DFT results

CrTa2C3 [Immm, No. 71], +2% biaxial strain in the (001) plane, other dimensions held; DFT-PBE; magnetization M: 0.38 Bohr magnetons per atom
Ti3ZrO8 [P-4m2, No. 115], +3% uniaxial strain along [001]; DFT-PBE; calculated direct gap Eg,dir: 2.301 eV
NiTiSi2 [Pmn21, No. 31], -0.8% biaxial strain in the (001) plane; DFT-PBE; calculated energy band gap: 0.00 eV
MnCdS2 [P3m1, No. 156], on the lattice of CdMnSe2; DFT (LDA); magnetization M: 1.25 Bohr magnetons per atom
ScF3 (scandium trifluoride) [Pm-3m, No. 221]; PET-MAD-S 1.6 (machine-learned potential); atomic volume: 16.4 Å^3/atom [experiment: volume = 16.15 Å³/atom (300 K, diffraction)]
δ-SnAu; DFT-PBEsol (remark: without LO-TO splitting); highest phonon wavenumber at q = 0 (without LO–TO splitting): 162 1/cm
GaInN2 [P-4m2, No. 115], +0.5% biaxial strain in the (001) plane; DFT-PBEsol; calculated direct gap Eg,dir: 0.290 eV [experiment: In0.5Ga0.5N (alloy, wurtzite, P63mc): band gap = 1.75 eV (film, 295 K, optical absorption)]
RbCoRe2O8 [P-3m1]; PBE+U; magnetization M: 0.00 Bohr magnetons per atom
GaScN2 [P4/mmm, No. 123], +0.8% uniaxial strain along [110]; HSE03; calculated energy band gap: 0.26 eV
V4CN3 [Pm-3m, No. 221], at 7.5 GPa; GFN1-xTB (tight binding); atomic volume: 8.1 Å^3/atom
2H-tungsten disulphide [P63/mmc, No. 194]; GFN1-xTB (tight binding) (remark: doubtful: it relaxed to a cell whose proportions differ from the given one's by over 8%); polycrystalline shear modulus in the Voigt-Reuss-Hill approximation: 36.82 GPa; isotropic Young's modulus in the Voigt–Reuss–Hill (VRH) scheme: 92.51 GPa; relative energy vs. the R3m polymorph: 1.11 meV per atom; Poisson's ratio (Voigt–Reuss–Hill average): 0.256 [experiment: WS2 (P63/mmc): Young's modulus = 302.4 GPa (monolayer)]
c-silicon; LAK; calculated energy band gap: 1.19 eV [experiment: band gap = 1.12 eV (diamond cubic, 300 K, absorptance spectroscopy with Tauc analysis)]
chalcopyrite magnesium silicon nitride [I-42d, No. 122]; DFT-PBEsol; lowest q = 0 optical phonon frequency ν_opt (minus sign if imaginary): 292.0 1/cm
GeSi3 [Pm, No. 6], -4.5% biaxial strain in the (001) plane; Tersoff (force field); energy difference ΔE with respect to the unstrained lattice: 57.18 meV per atom; ⟨σ∥⟩ (tension positive): -10.28 GPa
Zn3Cd2SeTe4 [Imm2, No. 44]; Stillinger-Weber (force field); atomic volume: 29.3 Å^3/atom
Ga3CoCa2 [Fmmm, No. 69]; DFT-PBE; atomic volume: 20.9 Å^3/atom